Computed values

Formula	Symmetry	Case	expt.	Functional	Remark	Result
CuAu2Zn	P4/mmm	-	-	HSE	-	volume 15.3 Å³/atom
tetragonal YGaOSe2	P4/nmm	-	-	HISS+SOC	-	electron effective mass 1.06 m_e
cubic InNbCu4	F-43m	-	-	vdW-DF2	doubtful: it includes the strain energy of another functional's geometry	formation energy 0.27 eV/atom
ZrSnS2Se2	Cm	-	-	HSE06+D3(BJ)	-	calculated smallest direct gap 0.907 eV
trigonal TiPtSe4	P-3m1	-	-	rVV10	without LO-TO splitting	highest zone-center phonon 271 cm-1
orthorhombic K2InLiTeSe	I2_12_12_1	-	-	HSE	-	calculated band gap 0.65 eV
rhombohedral ZnAs2Te	R3m	-	-	r²SCAN+rVV10	-	calculated smallest direct gap 0.774 eV
trigonal SnMoS3Te	P3m1	at 4 GPa	-	rVV10	without LO-TO splitting	highest zone-center phonon 407 cm-1
orthorhombic SiTe2 (silicon ditelluride)	Ibam	-	-	DFT-LDA	-	highest zone-centre vibration of the computed cell 399.2 cm⁻¹
coloradoite (mercury telluride)	-	-	formation enthalpy -7.6 kcal/mol, or -0.165 eV/atom (298 K)	r²SCAN-L	-	formation energy -0.12 eV/atom
tetragonal Mn2FeGa	P4/mmm	-	-	BEEF-vdW	doubtful	volume 12.6 Å³/atom
Ti2Mo2Cu	I4/mmm	-	-	GGA-PBEsol	-	volume 14.8 Å³/atom
In2Al5P3Bi4	R3m	-	-	HSE	-	volume 28.2 Å³/atom
C15 NbCo2	-	-	volume 12.95 Å³/atom (diffraction)	optB86b-vdW	-	volume 12.4 Å³/atom
monoclinic K2HfCl2I4	C2/m	-2.4% uniaxial strain along [001]	-	RS-DDH	-	calculated smallest direct gap 3.968 eV
monoclinic ZrSn2S5Se	Cm	-	-	r²SCAN+rVV10	-	volume 23.8 Å³/atom
rhombohedral LiSnF3	R3m	-	-	r²SCAN	-	density 4.633 g/cm³; mean distance to the nearest neighbour 1.970 Å
Ba2Ag5BiSe2S4	C2/m	-	-	r²SCAN	-	mean distance from S to its 5 nearest neighbours 2.812 Å; mean distance from Se to its 5 nearest neighbours 2.853 Å
2H-tin disulfide	P-3m1	+0.75% shear strain between [1-100] and [0001]	unstrained SnS2 (P-3m1): highest zone-centre phonon 339 cm⁻¹ (single crystal, room-temperature far-infrared reflectivity)	PET-MAD-S 1.6+D3(BJ) (machine-learned potential)	without LO-TO splitting	highest zone-center phonon 354 cm-1
tetragonal Cu2CdSiS4	I-42m	-	-	r²SCAN	without LO-TO splitting	highest zone-center phonon 506 cm-1
monoclinic Ca2MgN2	C2/m	+1% biaxial strain in the (001) plane	-	r²SCAN+D3(BJ)-ATM	-	calculated band gap 0.51 eV
monoclinic TlSbF4	C2	+1% biaxial strain in the (001) plane	-	MACE-MPA-0 (machine-learned potential)	without LO-TO splitting	highest zone-center phonon 491 cm-1
Cu2O	Pn-3m	+2.25% uniaxial strain along [111]	unstrained Cu2O (cuprite, Pn-3m): highest zone-centre phonon 605 cm⁻¹ (single crystal, infrared reflectance with Kramers-Kronig transformation)	GGA-PBEsol	without LO-TO splitting	highest zone-center phonon 658 cm-1
Cs2AuH	R-3m	-	-	GGA-PBEsol	-	elastic Debye temperature 98.27 K